Simulation summary

Within DFT-PBE, InSb in #59 (under biaxial strain of +0.5% in the (100) plane) is found to have a lattice constant a of 4.303 Å, a lattice constant b of 6.072 Å, a lattice constant c of 4.451 Å, a density of 6.757 g/cm³, a mean distance to the nearest neighbour of 3.061 Å and a shortest distance from Sb to its first shell of neighbours of 3.061 Å. As measured, unstrained InSb (F-43m) has a density of 5.78 g/cm³ (300 K).

Within LAK, TaNb2N3 in #187 (under biaxial strain of +2.25% in the (0001) plane) is found to have a density of states within about 0.2 eV of the Fermi level of 0.048 states/eV per atom.

ZrPt2NiGe4 in #6 (+2% [010] uniaxial strain, lateral dimensions fixed) was studied in DFT-PBEsol, where its mean distance to the nearest neighbour equals 2.486 Å, its shortest distance from Pt to its first shell of neighbours equals 2.521 Å and its longest distance from Pt to its first shell of neighbours equals 3.101 Å.

Mg6CuSb in Amm2 was studied in DFT (LDA), where its theoretical band gap equals 0.00 eV.

Zr3GeO8 in Pmmm was studied in DFT-PBEsol (remark: doubtful), where its electron effective mass equals 0.98 electron masses.

Within DFT-PBEsol, AuScZn2 in #225 (constrained to the AuAgZn2 lattice) (remark: without LO-TO splitting) is found to have a highest zone-center phonon of 266 cm⁻¹.

Within TPSS, ellisite (Tl3AsS3) is found to have a formation energy of -0.31 eV per atom.

Within DFT-r2SCAN, Na2MnCoAs2 in P-4m2 is found to have a magnetic moment of 0.80 μB per atom.

Within DFT-PBEsol, Cd3Mn2Te5 in #166 (opposite spins on successive (10-10) layers) is found to have a volume of 25.3 Å³ per atom.

Within DFT (LDA), Sr2TiMnO6 in #225 (ε_biax = +2.4% in the (001) plane, all other strains zero) is found to have a magnetic moment of 0.30 μB per atom.

CdHgSe2 in #115 (under biaxial strain of -1.5% in the (001) plane) was studied in DFT-PBE (remark: without LO-TO splitting), where its highest zone-center phonon equals 167 cm⁻¹.

Ti4C3N in R-3m (+2.4% biaxial strain in the (0001) plane) was studied in DFT-PBEsol, where its density of states within about 0.2 eV of the Fermi level equals 0.200 states/eV per atom, its energy relative to the unstrained cell equals 20.23 meV/atom and its mean in-plane stress, positive in tension equals 13.52 GPa.

AlB2N3 in #36 was studied in optB88-vdW (remark: doubtful), where its hole mass (harmonic mean over directions) equals 1.091 m_e.

MgZn2S2Se in #156 (at 2 GPa) was studied in CHGNet 0.3.0 (machine-learned potential), where its volume equals 21.7 Å³ per atom.

Within MACE-MPA-0 (machine-learned potential), Pb2SnSe3 in #47 (at 3 GPa) is found to have a volume of 24.7 Å³ per atom.

WMoGeSi3 in #8 (under biaxial strain of +3% in the (001) plane) was studied in DFT-PBEsol, where its lattice constant a equals 8.792 Å, its lattice constant b equals 3.323 Å, its lattice constant c equals 6.400 Å, its density equals 8.422 g/cm³, its mean distance to the nearest neighbour equals 2.627 Å and its shortest distance from Mo to its first shell of neighbours equals 2.623 Å.

cubic Laves phase LaIr2 (under biaxial strain of -4.5% in the (001) plane) was studied in DFT-PBE, where its density of states within about 0.2 eV of the Fermi level equals 0.612 states/eV per atom, its energy relative to the unstrained cell equals 64.09 meV/atom and its mean in-plane stress, positive in tension equals -12.58 GPa.

Within DFT-PBEsol, TiSiC2 in P63mc (+3% biaxial strain in the (0001) plane) is found to have an energy relative to the unstrained cell of 19.04 meV/atom and a mean in-plane stress, positive in tension of 8.871 GPa.

Within DFT-PBE, K2BrCl in #123 is found to have a volume of 30.8 Å³ per atom.

InS in #187 (under biaxial strain of -1.5% in the (0001) plane) was studied in PBE+D3(BJ) (remark: without LO-TO splitting), where its highest zone-center phonon equals 300 cm⁻¹. As measured, unstrained InS (Pnnm) has a highest zone-centre phonon of 317.6 cm⁻¹ (single crystal, 300 K, Raman scattering).

Within DFT-PBEsol, CrFeB8 in #10 (under biaxial strain of -1.2% in the (001) plane) (remark: doubtful: the average over energy may be far from the value at the Fermi level itself, and can even change the other way) is found to have a density of states within about 0.2 eV of the Fermi level of 0.217 states/eV per atom.

Within DFT-PBE, HgS in #186 (remark: doubtful) is found to have a shear modulus (Hill average) of 14.46 GPa, a Young's modulus (Hill average) of 39.58 GPa, an elastic constant C11 of 71.28 GPa, an elastic constant C12 of 45.00 GPa, an elastic constant C13 of 34.32 GPa and an elastic constant C33 of 81.83 GPa.

Within DFT-PBEsol, Mg3HgSe4 in #6 is found to have a volume of 26.8 Å³ per atom.

Ti3Si5C8 in P-4 (on the lattice of Zr3Si5C8) was studied in DFT (LDA), where its electron effective mass equals 0.75 electron masses.